First-principles data

## cubic PbZrO₃
DFT-PBEsol results
volume: 14.2 Å³/atom
observed: PbZrO3 (Pbam): volume 14.27 Å³/atom (100 K, diffraction)

## hexagonal AgGaSSe (space group #187)
rVV10 results
volume: 25.4 Å³/atom

## CdIn2SnSb4 (space group Cm), +1.5% biaxial strain in the (001) plane
PET-OMAD-S (machine-learned potential) results
volume: 34.9 Å³/atom

## tetragonal SrVSb₂ (space group #139)
DFT-PBEsol results
remark: not the ground state
volume: 25.7 Å³/atom